Calculated properties

| Crystal | Space group | Case | Method | Remark | Result | experimental value |
|---|---|---|---|---|---|---|
| Cr3Mn4 | I4/mmm | - | MEAM (force field) | - | volume 12.2 Å³/atom | - |
| BaAg2 | Cmmm | - | HSE06 | - | volume 30.8 Å³/atom | BaAg2 (Imma): volume 28.16 Å³/atom (diffraction) |
| Cu3FeS4 | I-42m, tetragonal | - | BLYP | - | magnetic moment 0.32 μB/atom | - |
| In3GaAs2Sb2 | Amm2, orthorhombic | -1% equibiaxial strain in (010) | r2SCAN | - | lattice constant a 4.350 Å; lattice constant b 8.893 Å; lattice constant c 12.35 Å; density 5.611 g/cm³; mean distance to the nearest neighbour 2.621 Å; shortest distance from In to its first shell of neighbours 2.628 Å | - |
| V2CrIr9 | P4/mmm | - | PBEsol | - | volume 13.6 Å³/atom | - |
| CI3F | Pnma | at 4.5 GPa | HSE06+D3(BJ) | doubtful | electron effective mass 1.25 m_e | - |
| WGaBr6 | F-43m, cubic | fixed WGaCl6 cell | HSE06 | - | density of states within about 0.2 eV of the Fermi level 0.648 states/eV per atom | - |
| In2B2P3As | P3m1 | - | r2SCAN | - | density 4.822 g/cm³; mean distance to the nearest neighbour 2.229 Å; lattice constant a 3.105 Å; lattice constant c 17.29 Å; mean distance from the In site to its 4 nearest neighbours 3.010 Å | - |